Calculated properties

hybrid DFT (HSE06) run on AgH2SO5 (P-1, No. 2), V(Ag) (q = 0) defect (site 2 of 2), 36-atom cell (remark: doubtful: the cells may be in different spin or electronic states, so their differences needn't come from the stated change) finished: computed widest gap near the Fermi level = 4.226 eV
hybrid DFT (HSE06) run on InAl3Sb4 (R3m), Si substituting for Sb (site 1 of 4), 6.25% Si finished: computed widest gap near the Fermi level = 1.275 eV, computed gap between filled and empty levels = 0.000 eV
B3PW91 run on La4YLuO9 (Cm, No. 8), O(i) (q = 0) defect, 30-atom cell finished: computed widest gap near the Fermi level = 5.503 eV, computed gap between filled and empty levels = 5.503 eV
DFT-PBEsol run on Mg2Zn4S3Se3 (Pm, No. 6), Zn(i) (q = 0) defect, 24-atom cell finished: computed widest gap near the Fermi level = 0.635 eV, computed gap between filled and empty levels = 0.272 eV
hybrid DFT (HSE06) run on Cd2SnSe4 (I-42m), Sb substituting for Se, 1 in 20 finished: computed widest gap near the Fermi level = 1.188 eV, computed gap between filled and empty levels = 1.188 eV, net spin moment of the cell = 1 μB, largest spin moment on one atom = 0.404 μB
hybrid DFT (HSE06) run on Ruddlesden–Popper Ca3Mn2O7 (Cmc2_1, No. 36) (remark: not the ground state) finished: computed widest gap near the Fermi level = 1.900 eV, computed gap between filled and empty levels = 1.900 eV, largest spin moment on one atom = 2.689 μB [experiment: band gap 1.29 eV (polycrystal, 295 K, diffuse reflectance)]
hybrid DFT (HSE06) run on Fr4AuCl3 (Cmmm, No. 65), V(Fr) (q = 0) defect (next to 1 Au and 5 Cl), 32-atom cell finished: computed widest gap near the Fermi level = 3.489 eV, computed gap between filled and empty levels = 0.000 eV, net spin moment of the cell = 1 μB, largest spin moment on one atom = 0.322 μB
hybrid DFT (HSE06) run on RbLiCrO4 (P6_3, No. 173), Hg(Li) defect, 1 in 6 finished: computed widest gap near the Fermi level = 2.523 eV, computed gap between filled and empty levels = 1.173 eV, net spin moment of the cell = 1 μB, largest spin moment on one atom = 0.333 μB